Calculated properties

- Al2Si4S11 (P-1): HSE06+D3 volume 24.2 A^3/atom
- triclinic SiSbTe3 (#1): rev-vdW-DF2 volume 29.6 A^3/atom
- monoclinic MoNbAs3 (#12), biaxially strained by -1.6% in the (100) plane: PBEsol volume 17.3 A^3/atom
- tetragonal silver gallium telluride (#115): PBEsol volume 29.9 A^3/atom [measured: AgGaTe2 (I-42d): volume = 29.51 Å³/atom (diffraction)]
- LiNbO3-type zinc metastannate (#161), uniaxial strain ε = +1.2% along [1-100]: rigid-ion Morse (force field) volume 11.1 A^3/atom
- monoclinic zinc tungstate (#15): rev-vdW-DF2 volume 12.3 A^3/atom [measured: ZnWO4 (P2/c): volume = 11.03 Å³/atom (diffraction)]
- ZrB12 (Fm-3m), -1% biaxial strain in the (001) plane: r2SCAN volume 7.7 A^3/atom [measured: unstrained ZrB12 (Fm-3m): volume = 7.81 Å³/atom (140 K, diffraction)]
- tetragonal TiPt2Al (#123): r2SCAN volume 14.8 A^3/atom
- NaLa2TlSe3S (Pm): HSE06 volume 30.2 A^3/atom
- rhombohedral Y3Lu3Zn2N2 (#166): PBEsol volume 20.0 A^3/atom
- monoclinic Ti4Ir2Si3Ge (#8): PBEsol volume 14.6 A^3/atom
- tetragonal Mn2CoPd9 (#123): PET-OMat-S (machine-learned potential) volume 14.9 A^3/atom
- monoclinic B6P5As (#8): PBEsol volume 11.9 A^3/atom
- YLuSn (P4/nmm): PBEsol volume 27.0 A^3/atom
- trigonal Ti2SnS3Se3 (#156): rev-vdW-DF2 volume 21.7 A^3/atom
- orthorhombic rhenium tetrachloride (#65): r2SCAN+rVV10 (remark: doubtful: it relaxed to a cell whose proportions differ from the given one's by over 8%) volume 23.3 A^3/atom